{"compound": "C₄Nb₃Ti", "space_group": "Cmmm, no. 65", "method": "vdW-DF3-opt1", "atomic volume [Å³ per atom]": 11}
{"compound": "Cl₂Cs₂KO₄Rb", "space_group": "Cm, no. 8", "method": "HSEsol+SOC", "atomic volume [Å³ per atom]": 27}
{"compound": "Al₄As₂InP₃", "space_group": "I4̄m2, no. 119", "method": "HSE", "atomic volume [Å³ per atom]": 22}
{"compound": "BaMgPt₄", "space_group": "F4̄3m, no. 216", "method": "r²SCAN", "atomic volume [Å³ per atom]": 19}
{"compound": "Be₄Pb₂S₃Se₃", "space_group": "P3m1, no. 156", "method": "GGA-PBEsol", "atomic volume [Å³ per atom]": 21}
{"compound": "AgCa₈Cd₃", "space_group": "P422, no. 89", "method": "PET-MAD-S 1.6 (machine-learned potential)", "atomic volume [Å³ per atom]": 33}
{"compound": "CaCs₂STe", "space_group": "Ima2, no. 46", "method": "optB88-vdW", "atomic volume [Å³ per atom]": 44}
{"compound": "Hf₂NbSb", "space_group": "P4/mmm, no. 123", "method": "PET-OMat-S (machine-learned potential)", "atomic volume [Å³ per atom]": 21}
{"compound": "ordered Ge₀.₈Si₀.₂", "space_group": "C2/m, no. 12", "method": "GFN1-xTB (tight binding)", "atomic volume [Å³ per atom]": 24}
{"compound": "potassium metatantalate (KTaO₃)", "space_group": "Pm3̄m, no. 221", "system": "[110] axis strained uniaxially by +1%", "experiment": "unstrained KTaO3 (Pm-3m): volume = 12.69 Å³/atom (298 K, diffraction)", "method": "PET-OMat-S (machine-learned potential)", "atomic volume [Å³ per atom]": 13}
{"compound": "Cl₄CsKPd", "space_group": "Pmmm, no. 47", "system": "-1.5% equibiaxial strain in (001)", "method": "DFT-LDA", "atomic volume [Å³ per atom]": 29}
{"compound": "KO₄Rb₂Tc", "space_group": "I4̄, no. 82", "method": "revPBE0", "atomic volume [Å³ per atom]": 22}